{"compound": "cubic magnesium silicide", "system": "Mg_Si[0], periodic cell with 48 atoms", "method": "HSE06 hybrid DFT", "calculated gap between filled and empty levels [eV]": 0.000}
{"compound": "trigonal Tl₂ZrF₆ (10-10)", "space_group": "P-3m1", "system": "15.8 Å thin film", "method": "AM05", "surface energy [J/m2]": 0.10}
{"compound": "BiSb2GaTe6", "space_group": "P1", "system": "neutral Te-on-Sb antisite (site 2 of 2), 30-atom cell, from the pure elements", "method": "r2SCAN+D3(BJ)", "formation energy [eV]": 0.78}
{"compound": "rhombohedral ordered Mg₀.₂₅Hg₀.₅Zn₀.₂₅Te", "space_group": "R3m", "method": "DFT (PBEsol)", "elastic constant C44 [GPa]": 12.61, "Poisson's ratio (Hill average)": 0.344, "longitudinal speed of sound in a polycrystal [km/s]": 3.088, "transverse speed of sound in a polycrystal [km/s]": 1.506, "elastic Debye temperature [K]": 157.7}
{"compound": "orthorhombic Pd₅Zn₂Si", "space_group": "Pbam", "method": "r2SCAN meta-GGA", "density of states within about 0.4 eV of the Fermi level [states/eV per atom]": 0.271}
{"compound": "Pb7S5Se2", "space_group": "P-1", "system": "neutral Pb interstitial, 28-atom cell, from the pure elements", "method": "AM05", "remark": "doubtful: it includes the strain energy of another functional's geometry", "formation energy [eV]": 2.19}
{"compound": "tetragonal B₄CO₄ (110)", "space_group": "I-4", "system": "4.0 Å thin film", "method": "HSE06 hybrid DFT", "surface energy [J/m2]": 0.42}
{"compound": "tetragonal Ta₄CoSi", "space_group": "I422", "method": "MACE-MPA-0 (machine-learned potential)", "volume [Å³/atom]": 15.8}
{"compound": "orthorhombic K₂Rb₃AuO₂Te", "space_group": "Pmm2", "method": "r2SCAN meta-GGA", "shear modulus (Hill average) [GPa]": 10.72, "Young's modulus (Hill average) [GPa]": 27.86, "energy of mixing from K5AuO2Te and Rb5AuO2Te in the P4/mmm structure [meV/atom]": 8.680, "Poisson's ratio (Hill average)": 0.299, "longitudinal speed of sound in a polycrystal [km/s]": 3.079, "transverse speed of sound in a polycrystal [km/s]": 1.649}
{"compound": "monoclinic Hf₂S₃ (010)", "space_group": "C2/m", "system": "21.2 Å thin film", "method": "HSE06 hybrid DFT", "density of states within about 0.2 eV of the Fermi level [states/eV per atom]": 0.261}
{"compound": "rhombohedral Ga₅N₂PAs₂ (11-20)", "space_group": "R3m", "system": "3.6 Å thin film", "method": "HSEsol", "remark": "doubtful: it includes the strain energy of another functional's geometry", "surface energy [J/m2]": 0.27}
{"compound": "K3ReC4N4O2", "space_group": "P-1", "system": "B substituting for C (site 1 of 2), 1 in 8", "method": "r2SCAN meta-GGA", "net spin moment of the cell [μB]": 1, "largest spin moment on one atom [μB]": 0.288}
{"compound": "orthorhombic barium metaniobate", "space_group": "Pbam", "method": "DFT-LDA", "calculated widest gap near the Fermi level [eV]": 2.564, "calculated gap between filled and empty levels [eV]": 2.564, "measured": "BaNb2O6 (C2221): band gap 3.77 eV (powder, diffuse reflectance)"}
{"compound": "CaInN", "space_group": "P4/nmm", "method": "PET-OMat-S (machine-learned potential)", "elastic constant C44 [GPa]": 53.32, "Poisson's ratio (Hill average)": 0.233, "longitudinal speed of sound in a polycrystal [km/s]": 5.077, "transverse speed of sound in a polycrystal [km/s]": 2.996, "elastic Debye temperature [K]": 372.0}
{"compound": "Ca2Ta2O7", "space_group": "Fd-3m", "system": "C substituting for O (next to 4 Ca), 1 in 28", "method": "SevenNet-0 (machine-learned potential)", "substitution energy [eV]": 8.26}
{"compound": "monoclinic La₂AlSi (100)", "space_group": "P2₁/m", "system": "11.7 Å thin film", "method": "DFT (PBEsol)", "calculated band gap [eV]": 0.00}
{"compound": "orthorhombic InGa₄AlP₆", "space_group": "Pmm2", "system": "Al_Ga[0] (site 4 of 4), 24-site supercell, all Δμ = 0 relative to the elemental phases", "method": "DFT (PBEsol)", "formation energy [eV]": -0.33}
{"compound": "cubic RuCuAl₂", "space_group": "Fm-3m", "method": "DFT-LDA", "density of states within about 0.2 eV of the Fermi level [states/eV per atom]": 0.401, "mean Fermi velocity [10⁵ m/s]": 6.880}
{"compound": "monoclinic BiGaSe₃ (010)", "space_group": "P2₁/m", "system": "15.6 Å thin film", "method": "HSE06 hybrid DFT", "remark": "doubtful: the cells may differ in a second way, such as a distortion that only some of them made, so their differences needn't come from the stated change", "calculated band gap [eV]": 1.55}
{"compound": "monoclinic ordered Sn₀.₁₂₅Si₀.₈₇₅C", "space_group": "C2", "system": "Ge_C (site 1 of 4), site fraction 1/24", "method": "PET-MAD-S 1.6 (machine-learned potential)", "remark": "doubtful: the cell isn't fully relaxed", "substitution energy [eV]": 3.68}
{"compound": "trigonal MgBeZnTe₃ (11-20)", "space_group": "P3m1", "system": "4.2 Å thin film", "method": "HSE06 hybrid DFT", "surface energy [J/m2]": 0.22}
{"compound": "hexagonal La₃RhIn₃Sn₂", "space_group": "P-62m", "method": "PET-OMat-S (machine-learned potential)", "formation energy [eV/atom]": -0.72}
{"compound": "tetragonal Ta₃W₅ (110)", "space_group": "P4/mmm", "system": "9.0 Å thin film", "method": "r2SCAN meta-GGA", "work function [eV]": 4.78}
{"compound": "monoclinic PdBr₃", "space_group": "C2/m", "system": "two-dimensional structure, 1L nanosheet", "method": "optB88-vdW", "remark": "doubtful", "work function [eV]": 5.96}